Simulation summary

* Ba4Zr3O10(001) slab (space group I4/mmm): r2SCAN+rVV10 surface energy 0.73 J/m²
* In2AlN3 (space group Cmc21): r2SCANh formation energy -0.61 eV per atom
* BaZnAsF (space group P4/nmm): DD-r2SCANH with spin-orbit coupling theoretical band gap 1.20 eV
* CaHf3N4 (space group C2/m): r²SCAN volume 12.1 Å³ per atom
* Y2Si2O7 (space group P21/m): r²SCAN volume 12.8 Å³ per atom; vs experimental value: volume = 12.79 Å³/atom (diffraction)
* Ti6C2N(110) slab (space group P42/mnm): r²SCAN surface energy 2.64 J/m²
* Ca11Fe2N10 (space group Cm): r²SCAN volume 17.4 Å³ per atom
* Pd3SnH (space group Pm-3m): r²SCAN volume 13.4 Å³ per atom
* cubic Cs2AgBiCl6: r²SCAN shear modulus 10 GPa, Young's modulus 28 GPa
* Zn2TeSe (space group R3m): derived from AMSET without the carriers' screening of phonons (r2SCAN's bands fitted to HSE06's, with spin-orbit coupling), and from the phonons' Boltzmann equation (r2SCAN) peak figure of merit with holes at 900 K for the lattice scaled from 300 K 0.208
* MgSn2O3 (space group Cmcm): Boltzmann equation in r2SCAN+rVV10 share of the lattice thermal conductivity that is tunnelling between modes at 300 K by the Boltzmann equation in r2SCAN 2.74 %, ratio of the best direction's lattice thermal conductivity to the worst's at 300 K by the Boltzmann equation in r2SCAN 5.17, lattice thermal conductivity in its worst direction at 300 K by the Boltzmann equation in r2SCAN 2.27 W/(m K), mean width of the phonons, as a share of their frequency, at 300 K by the Boltzmann equation in r2SCAN 2.37 %, mean lattice thermal conductivity in r2SCAN with dispersion forces at 300 K 6.8 W/(m K)
* CrCoGe (space group P63/mmc): r²SCAN density 8.14 g/cm³, energy above competing phases 41 meV/atom, cohesive energy 4.11 eV/atom, states at Fermi level 0.73 per eV per atom